Calculated properties

Within hybrid DFT (HSE06), cubic cesium silver antimony chloride is found to have a calculated bandgap energy of 2.15 eV.

Within r2SCAN+U, Ag3VF6 [C2/m] is found to have a calculated bandgap energy of 0.82 eV.

Within DFT (r2SCAN), Li2MnSn [P4/nmm] is found to have a calculated bandgap energy of 0.19 eV.

Ba2Be2HfO6 [C222] was studied in DFT (r2SCAN), where its calculated bandgap energy equals 4.39 eV.

NaLa(CO3)2 [Pmc21] was studied in DFT (PBE), where its calculated bandgap energy equals 3.94 eV.

LiSiBO4 [C2221] was studied in DD-r2SCANH, where its calculated bandgap energy equals 10.60 eV.

La2LuCl9 [P63/m] was studied in hybrid DFT (HSE06), where its calculated bandgap energy equals 5.63 eV.

CrNb3N4 [Pm-3m] was studied in DFT (PBE), where its calculated bandgap energy equals 0.00 eV.

Within r2SCAN+rVV10, SrEuS2 [R-3m] is found to have a calculated bandgap energy of 0.00 eV.

LaLuSe3 [Pnma] was studied in hybrid DFT (HSE06), where its calculated bandgap energy equals 0.99 eV.

SrGeN2 [P21/c] was studied in DFT (r2SCAN), where its calculated bandgap energy equals 3.20 eV.

Within r2SCAN+rVV10, Cu2InGaSe4 [I-4] is found to have a calculated bandgap energy of 0.33 eV.

potassium hexafluorophosphate [Cmc21] was studied in DFT (r2SCAN), where its calculated bandgap energy equals 8.65 eV.

Within r2SCANh, GaBS3 [Cc] is found to have a calculated bandgap energy of 3.02 eV.

Within r2SCAN+rVV10, Ti2ClF5 [Amm2] is found to have a calculated bandgap energy of 0.14 eV.

Within DFT (r2SCAN), Pt2B [Pnnm] is found to have a calculated bandgap energy of 0.00 eV.

Within PBE0, BaSr2F6 [P-62m] is found to have a calculated bandgap energy of 9.40 eV.

Within HSEsol, K2PtAs2 [Cmcm] is found to have a calculated bandgap energy of 0.92 eV.

Within hybrid DFT (HSE06), LiLu2NbO6 [Pmn21] is found to have a calculated bandgap energy of 5.24 eV.

Lu2Zr3O9 [C2] was studied in hybrid DFT (HSE06), where its calculated bandgap energy equals 5.59 eV.

PbGe2O6 [P-31m] was studied in HSEsol, where its calculated bandgap energy equals 2.04 eV.

Mg2Zn3S5 [C2] was studied in DFT (r2SCAN), where its calculated bandgap energy equals 3.23 eV.

NaLi2P [Fm-3m] was studied in hybrid DFT (HSE06), where its calculated bandgap energy equals 2.10 eV.

Within hybrid DFT (HSE06), Mg3NiO4 [Pm-3m] is found to have a calculated bandgap energy of 5.09 eV.

Within hybrid DFT (HSE06), sodium antimony disulfide [Pc] is found to have a calculated bandgap energy of 1.23 eV. Experimentally, NaSbS2 (C2/c) has an optical gap of 1.73 eV (at room temperature, by diffuse reflectance, on a powder).

K3SeS2 [P-62m] (start: HSE06) was studied in GW (G₀W₀@HSE06), where its calculated bandgap energy equals 3.59 eV.

LiCa2AlGe2 [Pmc21] was studied in hybrid DFT (HSE06), where its calculated bandgap energy equals 0.00 eV.

Li2AgI3 [P-3m1] was studied in hybrid DFT (HSE06), where its calculated bandgap energy equals 3.62 eV.

PdSc6I10 [P-1] was studied in hybrid DFT (HSE06), where its calculated bandgap energy equals 0.96 eV.

Within HSEsol, Ba3GeCl2 [Fddd] (spin polarization neglected) is found to have a calculated bandgap energy of 0.39 eV.

Ag2InGaS4 [I-4] was studied in hybrid DFT (HSE06), where its calculated bandgap energy equals 1.85 eV.

Ag3I5 [R-3m] was studied in hybrid DFT (HSE06), where its calculated bandgap energy equals 1.17 eV.